Simulation summary

Within HSE06@PBE, Cd2SSe (Cm) is found to have a theoretical band gap of 1.46 eV.
Ca₂H₃AsO₆ (#189) was studied in HSE06@PBE, where its theoretical band gap equals 2.89 eV.
Within PBEsol, Mg2CdZn3O6 (R3) (+2.4% uniaxial strain along [0001], other dimensions held) is found to have a theoretical band gap of 1.12 eV.
TiGeSi (Fdd2) was studied in WC, where its theoretical band gap equals 0.00 eV.
Cu₂S (#166) was studied in PBEsol+D3(BJ), where its theoretical band gap equals 0.34 eV. Experimentally, Cu2S (chalcocite, orthorhombic) has a band gap of 1.2 eV (direct).
Within HSEsol, SnSi3O8 (Cmmm) is found to have a theoretical band gap of 5.30 eV.
Sn4S2TeSe (Pm) was studied in GW (G0W0 from PBE), where its theoretical band gap equals 0.83 eV.
Within PBEsol+D3, CuPt-ordered InGaSb2 (R3m) is found to have a theoretical band gap of 0.00 eV. In experiments on Ga0.5In0.5Sb (alloy, F-43m), the band gap is 0.43 eV.
Hg6S3Se2Te (P3m1) was studied in r2SCAN, where its theoretical band gap equals 0.00 eV.
Within PBE0@PBE, an atomically thin sheet of AlN (+1.6% uniaxial strain along a shortest lattice vector) is found to have a theoretical band gap of 4.77 eV.
Within HSE06@PBE, Al₂BN₃ (#156) (at 2 GPa) is found to have a theoretical band gap of 5.76 eV.
CuAu-ordered Ga2AsP (P-4m2) was studied in GW (G0W0 from PBE), where its theoretical band gap equals 1.73 eV. As measured, Ga2AsP (alloy, F-43m) has a band gap of 2.0 eV (300 K).